First-principles data

[HSE06@PBE] Ba6SiGeI4 (space group Fdd2), (010) surface, 3.6 Å film: ionization energy = 2.81 eV
[r2SCAN+D4] rhombohedral cadmium dichloride (space group R-3m, no. 166), atomically thin sheet, 1 monolayer: cleavage energy E_cl = 0.16 J/m2
[GGA-PBEsol] ScBiSSeTe, neutral Se-on-S antisite defect (Se_S) (next to 2 Bi and 4 Sc) in a sheet, cell size N_atoms = 20: calculated max. energy gap near E_F = 0.579 eV, calculated energy gap between occupied and unoccupied states = 0.579 eV
[LDA] HfSSe (space group P21/m), sheet, 2 layers: calculated minimum direct band gap = 0.595 eV
[GGA-PBEsol] monoclinic lithium nickel dioxide(100) surface (space group C2/m, no. 12), 9.5 Å thick film: E_surf = 1.22 J/m2
[LDA] TiSnS4 (space group C2/m), sheet, 2 layers (remark: doubtful): near-Fermi-level density of states (DOS, window half-width ≈ 0.2 eV) = 0.175 states/eV per atom
[LDA] In6N5P (space group P3m1): near-Fermi-level density of states (DOS, window half-width ≈ 0.4 eV) = 0.064 states/eV per atom
[GGA-PBE] Na2ZnGeO4 (space group C2/m), (010) surface, 7.6 Å film: EA = 2.99 eV
[GGA-PBE] monoclinic Pt3S2Se4 (space group C2/m, no. 12) (remark: doubtful: it includes the strain energy of another functional's geometry): ΔH_f = -0.34 eV atom⁻¹
[rev-vdW-DF2] cubic Ta2MoCo (space group Fm-3m, no. 225): net magnetization = 0.24 μB/atom
[GGA-PBE] TaSe2, Y substituting for Ta in a sheet, 25% Y: vertical distance between the top and bottom atoms = 3.460 angstrom, mean dopant-site bond length (CN = 6) = 2.797 angstrom, relative change in area per atom = 7.122 %
[EAM (force field)] hexagonal NiAl7(11-20) surface (space group P-6m2, no. 187), 4.2 Å thick film: E_surf = 1.19 J/m2
[MACE-MPA-0 (machine-learned potential)] HfTiSbP (space group P63mc), C substituting for P, 1 in 8: energy of substitution = 1.45 eV
[GGA-PBE] RhCo (space group P63/mmc), (10-10) surface, 6.9 Å film: net magnetization = 1.27 μB/atom
[PET-MAD-S 1.6 (machine-learned potential)] wolframite-type scandium orthotantalate: mean atomic volume = 11.6 Å³ per atom
[HSE06@PBE] monoclinic GaAl3N4(010) surface (space group Cm, no. 8), 4.7 Å thick film: calculated minimum direct band gap = 3.054 eV; vs lab value: Al0.75Ga0.25N (alloy, wurtzite, P63mc): band gap = 5.25 eV (film, 300 K, deep-UV photoluminescence)
[GGA-PBEsol] trigonal Sn3Si5 (space group P3m1, no. 156), P replacing Si (P_Si) (site 5 of 5), doped with 5% phosphorus (remark: doubtful): near-Fermi-level density of states (DOS, window half-width ≈ 0.4 eV) = 0.213 states/eV per atom
[HSE06@PBE] wurtzite beryllium monoxide(10-10) surface, 9.3 Å thick film: EA = 1.10 eV; vs lab value: BeO (P63mc): electron affinity = 1.5 eV
[GGA-PBE] hexagonal PdAg3(11-20) surface (space group P-6m2, no. 187), 7.1 Å thick film: work function Φ = 4.12 eV
[SevenNet-0 (machine-learned potential)] Ti2NbCN2 (space group Immm): bulk modulus = 296 GPa
[SevenNet-l3i5+D3(BJ) (machine-learned potential)] cubic hafnium(IV) silicate (space group F-43m, no. 216): mean atomic volume = 23.2 Å³ per atom; vs lab value: HfSiO4 (I41/amd): volume = 10.73 Å³/atom (diffraction)
[MACE-MPA-0 (machine-learned potential)] tetragonal VNbO4 (space group I-4m2, no. 119): mean atomic volume = 12.9 Å³ per atom
[GGA-PBEsol] rhombohedral strontium nitride iodide(11-20) surface (space group R-3m, no. 166), 5.9 Å thick film: average nearest-neighbor distance = 2.667 angstrom, distance between the top and bottom atomic planes of the slab = 4.900 angstrom, shortest nearest-neighbor distance = 2.320 angstrom
[r²SCAN] rhombohedral InGaAl2O6 (space group R3, no. 146) (remark: doubtful): harmonic mean of the directional hole effective masses = 1.681 m0
[r2SCAN+D3(BJ)] HfZrO4 (space group C2/m), Sb substituting for Zr, 16.7% Sb: calculated max. energy gap near E_F = 2.666 eV, calculated energy gap between occupied and unoccupied states = 0.443 eV
[r²SCAN] rhombohedral Zn2SSe (space group R3m, no. 160), neutral S vacancy (V_S), cell size N_atoms = 28: mean outward displacement of first-shell atoms from the defect site = -0.195 angstrom, displacement d_max of the most displaced host atom = 0.695 angstrom
[PET-OMAD-S (machine-learned potential)] monoclinic Re2SiGe(100) surface (space group P21, no. 4), 4.8 Å thick film: E_surf = 1.82 J/m2
[PET-OMAD-S (machine-learned potential)] rhombohedral PdAu (space group R-3m, no. 166), neutral Au vacancy (V_Au), 32-atom supercell, Au-rich conditions: E_form = 1.29 eV
[r²SCAN] monoclinic GaAl4As5 (space group Cm, no. 8): length of lattice vector a = 13.31 angstrom, lattice parameter b = 4.016 angstrom, length of lattice vector c = 9.828 angstrom, calculated density = 4.014 g/cc, average nearest-neighbor distance = 2.456 angstrom, lattice parameter β (conventional cell) = 119.5 deg
[r²SCAN] orthorhombic distrontium copper trioxide (space group Immm, no. 71): near-Fermi-level density of states (DOS, window half-width ≈ 0.2 eV) = 0.114 states/eV per atom
[PBE+D3(BJ)] B4 zinc monoxide (remark: doubtful: it includes the strain energy of another functional's geometry): ΔH_f = -1.43 eV atom⁻¹; vs lab value: formation enthalpy = -348.3 kJ/mol (zincite, 298 K)
[B3LYP] tetragonal Sr2ZrTiO6(100) surface (space group I4/m, no. 87), 8.4 Å thick film: calculated band gap = 4.81 eV